With DFT (PBEsol), we obtain for K2NiO2 (I4/mmm) (-2.4% isotropic strain within the (001) plane) (remark: without LO-TO splitting) a highest optical phonon frequency at Γ of 827 cm^-1.

With r2SCAN meta-GGA, we obtain for Cd2ZnTe3 (Imm2) (-3% isotropic strain within the (010) plane) (remark: without LO-TO splitting) a highest optical phonon frequency at Γ of 177 cm^-1.

Calculations on InTe (P-6m2) (-0.75% isotropic strain within the (0001) plane) with PBE+D3(BJ) (remark: without LO-TO splitting) yield a highest optical phonon frequency at Γ of 206 cm^-1.

With MACE-MPA-0 (machine-learned potential), we obtain for V2WTa2C5 (R-3m) (remark: without LO-TO splitting) a highest optical phonon frequency at Γ of 640 cm^-1.

Calculations on Mg2SiO4 (P-3m1) with DFT (PBEsol) (remark: without LO-TO splitting) yield a highest optical phonon frequency at Γ of 957 cm^-1. When Mg2SiO4 (spinel, Fd-3m) is measured, the highest zone-centre phonon is 837 cm⁻¹ (powder, micro-Raman).

Calculations on Pb3S2Se (P-3m1) with PET-OMat-S (machine-learned potential) (remark: without LO-TO splitting) yield a highest optical phonon frequency at Γ of 220 cm^-1.

Calculations on LiCuMn2O4 (P-1) with DFT (PBE) (remark: without LO-TO splitting) yield a highest optical phonon frequency at Γ of 710 cm^-1.

Calculations on Ge5Si (P3m1) (+2.25% isotropic strain within the (11-20) plane) with MACE-MPA-0 (machine-learned potential) (remark: without LO-TO splitting) yield a highest optical phonon frequency at Γ of 326 cm^-1.

With DFT (PBE), we obtain for rock-salt InN (Fm-3m) (remark: without LO-TO splitting) a highest optical phonon frequency at Γ of 248 cm^-1. Experiment gives InN (F-43m) a highest zone-centre phonon of 457 cm⁻¹ (film, Raman scattering).

Calculations on RuCu3Al8 (C2) with MACE-MPA-0 (machine-learned potential) (remark: without LO-TO splitting) yield a highest optical phonon frequency at Γ of 336 cm^-1.

Calculations on LuAg2FeO4 (C2/m) with SevenNet-0 (machine-learned potential) (remark: without LO-TO splitting) yield a highest optical phonon frequency at Γ of 602 cm^-1.

Calculations on Ta2O5 (Cmmm) (uniaxially strained by -2% along [010]) with DFT (PBE) (remark: without LO-TO splitting) yield a highest optical phonon frequency at Γ of 869 cm^-1.

With DFT (PBEsol), we obtain for HgF2 (Fm-3m) (at 2.5 GPa) (remark: without LO-TO splitting) a highest optical phonon frequency at Γ of 250 cm^-1.

With DFT (PBE), we obtain for ZnMgO2 (P4/nmm) (remark: without LO-TO splitting) a highest optical phonon frequency at Γ of 502 cm^-1.

Calculations on GaN (P63/mmc) with rev-vdW-DF2 (remark: without LO-TO splitting) yield a highest optical phonon frequency at Γ of 714 cm^-1. In experiments on GaN (F-43m), the highest zone-centre phonon is 552 cm⁻¹.

With PET-OMat-S (machine-learned potential), we obtain for rutile VO2 (remark: doubtful: it relaxed to a cell whose proportions differ from the given one's by over 8%; without LO-TO splitting) a highest optical phonon frequency at Γ of 765 cm^-1. When VO2 (low-temperature phase, P21/c) is measured, the highest zone-centre phonon is 710 cm⁻¹ (infrared-active, E perpendicular to a_m, infrared spectroscopy).

Calculations on Nb3Mo (Fm-3m) with r2SCAN meta-GGA (remark: without LO-TO splitting) yield a highest optical phonon frequency at Γ of 240 cm^-1.

Calculations on CuAu-ordered Ga2SbAs (P-4m2) (+1.5% biaxial strain in the (100) plane) with PW91 (remark: without LO-TO splitting) yield a highest optical phonon frequency at Γ of 230 cm^-1.

Calculations on Sn3STe2 (P-3m1) with PET-OMAD-S (machine-learned potential) (remark: without LO-TO splitting) yield a highest optical phonon frequency at Γ of 172 cm^-1.

Calculations on Pt2GeSi (Pmc21) with PET-OMat-S (machine-learned potential) (remark: without LO-TO splitting) yield a highest optical phonon frequency at Γ of 370 cm^-1.

With MACE-MPA-0 (machine-learned potential), we obtain for CuSbSe2O8 (Pm) (remark: without LO-TO splitting) a highest optical phonon frequency at Γ of 779 cm^-1.

Calculations on RuCoAl2 (Fm-3m) with MACE-MPA-0 (machine-learned potential) (remark: without LO-TO splitting) yield a highest optical phonon frequency at Γ of 335 cm^-1.

With DFT (PBE), we obtain for a sheet of ScSbSe2Te (remark: without LO-TO splitting) a highest optical phonon frequency at Γ of 252 cm^-1.

With WC, we obtain for SnZnSeTe (P3m1) (remark: without LO-TO splitting) a highest optical phonon frequency at Γ of 195 cm^-1.

With EAM (force field), we obtain for TiWAl (P-6m2) (remark: without LO-TO splitting) a highest optical phonon frequency at Γ of 253 cm^-1.

Calculations on Ga2S2Te (I41md) (at p = 4 GPa) with PET-OMat-S+D3(BJ) (machine-learned potential) (remark: without LO-TO splitting) yield a highest optical phonon frequency at Γ of 411 cm^-1.

Calculations on rock-salt RbBr (Fm-3m) with WC (remark: without LO-TO splitting) yield a highest optical phonon frequency at Γ of 83 cm^-1. Experimentally, RbBr (Fm-3m) has a highest zone-centre phonon of 88 cm⁻¹ (film, far-infrared transmission).

With SevenNet-0 (machine-learned potential), we obtain for GaAlN2O8 (C2) (remark: without LO-TO splitting) a highest optical phonon frequency at Γ of 1030 cm^-1.

Calculations on AgTaS3 (R3c) with DFT (PBE) (remark: without LO-TO splitting) yield a highest optical phonon frequency at Γ of 441 cm^-1.

Calculations on a two-dimensional crystal of NbSSe with DFT (PBE) (remark: without LO-TO splitting) yield a highest optical phonon frequency at Γ of 356 cm^-1.

Calculations on SiGe (Imm2) (-2% isotropic strain within the (001) plane) with SevenNet-0 (machine-learned potential) (remark: without LO-TO splitting) yield a highest optical phonon frequency at Γ of 398 cm^-1. When Si0.5Ge0.5 (diamond-type random alloy, Fd-3m) is measured, the highest zone-centre phonon is 490 cm⁻¹ (film, 300 K, Raman scattering).

Calculations on Ga2Al2Sb3As (R3m) with PET-OMAD-S (machine-learned potential) (remark: without LO-TO splitting) yield a highest optical phonon frequency at Γ of 347 cm^-1.